Computed values

Calculations on In2AlPSb2 (Cm) (at 4 GPa) with DFT (r2SCAN) yield a calculated band gap of 0.96 eV.

With DFT (LDA), we obtain for Ag2ZnSn (Cmmm) (remark: doubtful) a mean Fermi velocity of 9.804 10⁵ m/s.

Calculations on Mn3FeAu2C2 (Pm, monoclinic) with DFT-PBEsol yield an energy of mixing from Mn2AuC and Fe2AuC in the R-3m structure of -7.382 meV/atom, a Poisson's ratio (Hill average) of 0.316, a longitudinal speed of sound in a polycrystal of 5.029 km/s, a transverse speed of sound in a polycrystal of 2.606 km/s and an elastic Debye temperature of 384.7 K.

With DFT-PBEsol, we obtain for BeAg2TiSe4 (I-42m, tetragonal) (with the lattice vectors of BeAg2TiS4) a lowest optical phonon at the zone centre (negative if imaginary) of -52.09 cm⁻¹.

Calculations on TiWPtAl3 (Amm2, orthorhombic) (-2% axial strain in the [010] direction) with DFT-PBEsol yield a density of states within about 0.2 eV of the Fermi level of 0.303 states/eV per atom, an energy relative to the unstrained cell of 2.528 meV/atom and a uniaxial stress, positive in tension of -2.819 GPa.

With WC, we obtain for YHfPtPd (F-43m, cubic) a density of states within about 0.2 eV of the Fermi level of 0.821 states/eV per atom and a mean Fermi velocity of 4.773 10⁵ m/s.

With PET-OMAD-S (machine-learned potential), we obtain for wurtzite CdS (P63mc, hexagonal) a mean lattice thermal conductivity at 300 K of 15.11 W/(m K), a lattice thermal conductivity across the c axis at 300 K of 14.34 W/(m K), a lattice thermal conductivity along the c axis at 300 K of 16.65 W/(m K) and a mean lattice thermal conductivity at 300 K with a single isotope of each element of 15.90 W/(m K). Experiment gives it a thermal conductivity of 20 W/(m K) (283 K, handbook value), a thermal conductivity of 14 W/(m K) (greenockite, in the basal plane) and a thermal conductivity of 0.2 W/(cm K) (wurtzite, along c).

With BEEF-vdW, we obtain for Sr2BN2I (R-3m, rhombohedral) a formation energy of -1.40 eV per atom.

With DFT-PBEsol, we obtain for Lu2ScInO (P4/mmm) a lowest optical phonon at the zone centre (negative if imaginary) of 113.7 cm⁻¹.

Calculations on HfTiMoNi (F-43m, cubic) with MS1 yield a formation energy of -0.26 eV per atom.

With DFT (r2SCAN), we obtain for Ta4CN3 (Pmm2) a lattice constant a of 2.874 Å, a lattice constant b of 5.926 Å, a lattice constant c of 5.131 Å, a density of 14.78 g/cm³ and a mean distance to the nearest neighbour of 2.224 Å.

With CAM-B3LYP+SOC, we obtain for Al4AsSb3 (I-42m, tetragonal) a calculated band gap of 4.02 eV.

With DFT (r2SCAN), we obtain for Sc2InAlN4 (R-3m, rhombohedral) a lowest optical phonon at the zone centre (negative if imaginary) of 121.4 cm⁻¹, a mean lattice thermal conductivity at 300 K of 9.138 W/(m K), a lattice thermal conductivity across the c axis at 300 K of 10.60 W/(m K), a lattice thermal conductivity along the c axis at 300 K of 6.218 W/(m K) and a mean lattice thermal conductivity at 300 K with a single isotope of each element of 9.146 W/(m K).

Calculations on CuAlSnS4 (I-4, tetragonal) with MACE-MPA-0 (machine-learned potential) yield a shear modulus (Hill average) of 21.38 GPa, a Young's modulus (Hill average) of 53.99 GPa, an elastic constant C11 of 50.71 GPa, an elastic constant C12 of 25.59 GPa, an elastic constant C13 of 32.27 GPa and an elastic constant C33 of 64.72 GPa.

Calculations on HfNbMo2 (Pm, monoclinic) with DFT (LDA) yield a volume of 16.6 Å³ per atom.

With hybrid DFT (HSE06), we obtain for PdNiGe (P4/nmm) (-0.5% uniaxial strain along [001]) a density of states within about 0.2 eV of the Fermi level of 0.131 states/eV per atom, an energy relative to the unstrained cell of 0.225 meV/atom and a uniaxial stress, positive in tension of -1.125 GPa.

Calculations on PNO (Cc, monoclinic) (ε_biax = +3% in the (001) plane) with PET-OMAD-S (machine-learned potential) yield a volume of 13.3 Å³ per atom.

Calculations on AlB4N3P2 (R3m, rhombohedral) with hybrid DFT (HSE06) yield a calculated band gap of 1.32 eV.

With DFT-PBEsol, we obtain for NaO3 (P21, monoclinic) (-0.5% axial strain in the [001] direction) a density of states within about 0.2 eV of the Fermi level of 1.153 states/eV per atom.

Calculations on ScCuS2 (R3m, rhombohedral) with DFT-PBEsol yield a formation energy of -1.32 eV per atom.

Calculations on Ni2AuGa (P4/mmm, tetragonal) with hybrid DFT (HSE06) yield a calculated band gap of 0.00 eV.

With HISS, we obtain for NbRuIrCo (Pmmm, orthorhombic) a volume of 13.4 Å³ per atom.

Calculations on NbNiAs (P-62m, hexagonal) with DFT (r2SCAN) yield a phonon-limited resistivity at 300 K of 66.1 μΩ cm.

With revTPSS, we obtain for TiMg (P4/nmm, tetragonal) a density of states within about 0.2 eV of the Fermi level of 0.580 states/eV per atom.

With MACE-MPA-0 (machine-learned potential), we obtain for BaSrPd2Ga2 (P-3m1, trigonal) an elastic constant C44 of 18.90 GPa, a Poisson's ratio (Hill average) of 0.354, a longitudinal speed of sound in a polycrystal of 3.278 km/s, a transverse speed of sound in a polycrystal of 1.558 km/s and an elastic Debye temperature of 175.0 K.

With hybrid DFT (HSE06), we obtain for CsYBiH (P3m1, trigonal) (remark: doubtful) a hole mass (harmonic mean over directions) of 3.630 m_e.

Calculations on Sr3Ga2O6 (I4/mmm, tetragonal) with hybrid DFT (HSE06) yield a formation energy of -2.50 eV per atom.

Calculations on InNbO4 (F-43m, cubic) with DD-RSH-CAM yield a calculated smallest direct gap of 8.882 eV.

Calculations on Au2HgSiS3Se (Cm, monoclinic) with MACE-MPA-0 (machine-learned potential) yield a formation energy of -0.22 eV per atom.

Calculations on Cu3Au-type Ni3Sn with WC yield a density of states within about 0.2 eV of the Fermi level of 0.696 states/eV per atom and a mean Fermi velocity of 1.469 10⁵ m/s.

With hybrid DFT (HSE06), we obtain for Mg3Hf2TiIr3Al3 (Imm2, orthorhombic) (+1.5% biaxial strain in (001), no Poisson relaxation) a calculated band gap of 1.43 eV.

Calculations on InAlTeS2 (Cm, monoclinic) with HSE06+D3(BJ) yield a formation energy of -0.69 eV per atom.